First-principles data

Compound; Symmetry; System; lab value; Functional; Remark; Computed band gap [eV]
Sm2Rh6BC; Fm-3m; -; -; PBEsol+DMFT; 4f levels left out; 0.00
MgGa2SiN4; I-42m; +3% biaxial strain in (001), no Poisson relaxation; -; GW (G0W0@r²SCAN); -; 3.91
R-Nb2O5; C2/m; under +5.4% shear between [010] and [001]; unstrained Nb2O5 (amorphous): band gap 3.4 eV; B1WC; -; 3.58
LuInO3; Imma; -; -; r²SCAN; -; 2.39
TiZrO4; Pmc21; on the lattice of TiGeO4; unstrained TiZrO4 (alloy, Pbcn): band gap 3.65 eV (diffuse reflectance at room temperature); SCAN; -; 3.53
BeCdO2; I-42d; under 4.5 GPa; -; r²SCAN; -; 2.01
SnPbCl2I2; P-1; -; -; r²SCAN+rVV10; -; 2.57
CdSiN2; I-42d; -; -; PBE0; -; 3.74